DFT results

A (100)-oriented surface of ScNiSn (space group Pnma, #62) (6.6 Å thick layer) was studied in HSE12, where its calculated electronic band gap equals 0.00 eV. Ti₆CSb₂ (space group Fm3̄m, #225) was studied in SOGGA, where its calculated electronic band gap equals 0.00 eV. BaCa2Ti3F18 (space group Immm) was studied in BEEF-vdW, where its calculated electronic band gap equals 4.51 eV. Within OFR2, PdAu2In (space group I-4m2) is found to have a calculated electronic band gap of 0.00 eV. A (110) film of Ba5Mg4Ga (about 9 Å thick ({110} on the underlying cubic axes)) was studied in SG4, where its calculated electronic band gap equals 0.00 eV. CoPtSi (space group P4/nmm) was studied in SOGGA11, where its calculated electronic band gap equals 0.00 eV. YbIr (space group Pm3̄m, #221) was studied in hybrid DFT (HSE06), where its calculated electronic band gap equals 0.00 eV. Within DFT (LDA), a (110)-oriented surface of Mg₅Zn (space group P4/mmm, #123) (11.2 Å thick layer) is found to have a calculated electronic band gap of 0.00 eV. A (100)-oriented surface of HfNb₂TiO₈ (space group Imm2, #44) (10.1 Å thick layer) was studied in SCAN+rVV10, where its calculated electronic band gap equals 0.00 eV. A (100)-oriented surface of KHS (potassium hydrosulfide) (space group Cmcm, #63) (9.3 Å thick layer) was studied in DFT (r2SCAN), where its calculated electronic band gap equals 3.77 eV. A (010)-oriented surface of CuMnBiSe₃ (space group P2₁/m, #11) (7.9 Å thick layer) was studied in hybrid DFT (HSE06) (remark: not the ground state), where its calculated electronic band gap equals 1.70 eV. Within hybrid DFT (HSE06), the (110) surface of CsLiSeO4 (space group F-43m) (5.8 Å film) is found to have a calculated electronic band gap of 5.93 eV. Within OFR2, a (001)-oriented slab of In₆GaBi₂ (about 8 Å thick, orientation given in the ordered crystal's axes, with mercury in place of the outermost indium) is found to have a calculated electronic band gap of 0.00 eV. A (010)-oriented surface of Zr₂Ta₃Si₄ (space group P2₁/c, #14) (10.2 Å thick layer) was studied in hybrid DFT (HSE06), where its calculated electronic band gap equals 0.00 eV. Rh₂Al₂Si (space group P3̄m1, #164) was studied in HISS, where its calculated electronic band gap equals 0.00 eV. Within HISS, a (112̄0)-oriented surface of InGaNAs (space group R3m, #160) (5.6 Å thick layer) is found to have a calculated electronic band gap of 1.20 eV. Within DFT (LDA), a (001)-oriented surface of Ta₃Au₂ (space group I4/mmm, #139) (15.2 Å thick layer) is found to have a calculated electronic band gap of 0.00 eV. Within r2SCAN+rVV10, a (100)-oriented surface of MgPt₂Al (space group I4/mmm, #139) (6.1 Å thick layer) is found to have a calculated electronic band gap of 0.00 eV. A (100)-oriented surface of GeSc₂Te₄ (space group I4̄m2, #119) (14.6 Å thick layer) was studied in hybrid DFT (HSE06), where its calculated electronic band gap equals 1.05 eV. Within hybrid DFT (HSE06), a (110)-oriented surface of ScZrPtPd (space group F4̄3m, #216) (4.6 Å thick layer) is found to have a calculated electronic band gap of 0.00 eV. BaCaAg₂Zn₂ (space group P3̄m1, #164) was studied in HSEsol+SOC, where its calculated electronic band gap equals 0.00 eV. Hf6VSb2 (space group P-62m) was studied in DFT-PBEsol, where its calculated electronic band gap equals 0.00 eV. An ultrathin sheet of SbTeBr (space group P3m1, #156) (layer count 2) was studied in HSE12, where its calculated electronic band gap equals 1.11 eV. Within BEEF-vdW, a (100)-oriented surface of FePtNi₂ (space group I4/mmm, #139) (3.6 Å thick layer) is found to have a calculated electronic band gap of 0.00 eV. The (110) surface of B2NP (space group Pmc21) (12.5 Å film) was studied in hybrid DFT (HSE06), where its calculated electronic band gap equals 1.77 eV. A (010)-oriented surface of Y₂CoSi₂ (space group C2/m, #12) (4.1 Å thick layer) was studied in hybrid DFT (HSE06), where its calculated electronic band gap equals 0.00 eV. HfNb₅Pd₄Al₆ (space group Amm2, #38) was studied in HSE12s, where its calculated electronic band gap equals 0.00 eV. Within hybrid DFT (HSE06), a (311)-oriented surface of Pt (platinum) (7.1 Å thick layer) is found to have a calculated electronic band gap of 0.00 eV. In the lab, bulk Pt (Fm-3m) shows a band gap of 0 eV (a metal, no gap). Within DFT (LDA), ZrFe₄SiGe (space group Cmmm, #65) is found to have a calculated electronic band gap of 0.00 eV. A (001)-oriented surface of MgIn₂ (space group C2/c, #15) (20.6 Å thick layer) was studied in hybrid DFT (HSE06), where its calculated electronic band gap equals 0.00 eV. SrCaCu₂P₂ (space group P3̄m1, #164) was studied in hybrid DFT (HSE06) (remark: doubtful), where its calculated electronic band gap equals 0.40 eV. A (112̄0)-oriented surface of V₄GeSiN₂ (space group P6̄m2, #187) (7.3 Å thick layer) was studied in vdW-DF3-opt2, where its calculated electronic band gap equals 0.00 eV.